NaLi3H4Se4 (space group P2)
functional: LDA
computed band gap: 2.5 eV

CaY3Bi4(010) surface (space group P2/c), 8.8 Å film
functional: HSEsol
computed band gap: 0.0 eV

Cd2Zn3STe4 (space group R3m)
functional: HSE06
computed band gap: 1.1 eV

MnRuSe2 (space group P-4m2), atomically thin sheet, 4 layers
functional: rVV10
computed band gap: 0.0 eV

Li2IrBr6 (space group P-31m)
functional: PBEsol
computed band gap: 0.0 eV

TiIrPdCu(110) surface (space group F-43m), 8.5 Å film
functional: HSE12s
computed band gap: 0.0 eV

Ag7Cu2 (space group C2/m)
functional: optB86b-vdW
computed band gap: 0.0 eV

1T-vanadium diselenide (space group P-3m1)
functional: r²SCAN+D3(BJ)
computed band gap: 0.0 eV

YFeF6(001) surface (space group Fm-3m), 8.2 Å film
functional: PBEsol+DMFT
computed band gap: 5.8 eV

MgCdZn2O4(100) surface (space group I-4m2), 6.6 Å film
functional: HSE06
computed band gap: 2.0 eV

InAl4AsSbP3 (space group Cm)
functional: r²SCANh
computed band gap: 1.7 eV

Mn2IrO4 (space group Cmmm)
functional: HSE06
computed band gap: 0.0 eV

Nb8Pt, (110) film, about 14 Å thick, with Ti for the outermost Nb
functional: HSE06
computed band gap: 0.0 eV

zirconium pyrophosphate (ZrP2O7) (space group Pnnm), (001)-oriented surface, 8.2 Å film
functional: HSE03
computed band gap: 3.1 eV

MgLaNi2Si2(11-20) surface (space group P-3m1), 4.1 Å film
functional: HSE06
computed band gap: 0.0 eV

Ba3Ca3As4P2 (space group R32)
functional: GW (G0W0@HSE06)
computed band gap: 1.0 eV

Ta8Pt (space group I4/mmm)
functional: HSE12s
computed band gap: 0.0 eV

strontium metatantalate (SrTa2O6) (space group C2/m), (010)-oriented surface, 3.9 Å film
functional: HSE06
computed band gap: 5.0 eV
lab value: bulk SrTa2O6 (Pnma): band gap 4.4 eV (powder, diffuse-reflection absorption spectroscopy)

NaLiBe2P2 (space group P-3m1), (11-20) surface, 3.6 Å film
functional: HSEsol
computed band gap: 2.6 eV

MgHgZn6SeSTe6 (space group Cm)
functional: PBEsol
computed band gap: 0.7 eV

HfZrSbAs(11-20) surface (space group P-3m1), 9.7 Å film
functional: PBEsol
computed band gap: 0.0 eV

Ru3CuAl2(11-20) surface (space group P-3m1), 4.2 Å film
functional: HISS
computed band gap: 0.0 eV

CdZnSiGeAs4 (space group I-4)
functional: LDA
computed band gap: 0.5 eV

NiNb2S4Se2 (space group C2/m)
functional: HISS+SOC
computed band gap: 0.0 eV

SrGeOSe2(100) surface (space group P212121), 9.3 Å film
functional: HSE06
computed band gap: 2.8 eV
lab value: bulk SrGeOSe2 (orthorhombic, P212121): band gap 3.16 eV

AuAl8(100) surface (space group I4/mmm), 8.5 Å film
functional: LDA (VWN)
computed band gap: 0.0 eV

Ba2ZnIn (space group Fm-3m), (110) surface, 5.8 Å film
functional: HSE06
computed band gap: 0.0 eV

Cs3Rb2CuBiSb (space group R3m)
functional: HLE17
computed band gap: 1.2 eV

Hf2TiC2(001) surface (space group C2/m), 11.7 Å film
functional: r²SCAN+SOC
computed band gap: 0.0 eV

Nb3Ru (space group Immm)
functional: HSE06
computed band gap: 0.0 eV

ScFeSi (space group P4/nmm)
functional: PBEsol+DMFT
computed band gap: 0.0 eV

Mg3Y4Ru2(110) surface (space group P2/m), 10.2 Å film
functional: PBEsol
computed band gap: 0.0 eV